LiGdCl4 (I41/a): theory against experiment

Volume
- calculated, DFT-PBE: 23.49 Å³/atom
- calculated, r²SCAN+rVV10: 22.58 Å³/atom
- calculated, DFT-r2SCAN: 23 Å³/atom
- expt.: 22.91 Å³/atom (diffraction)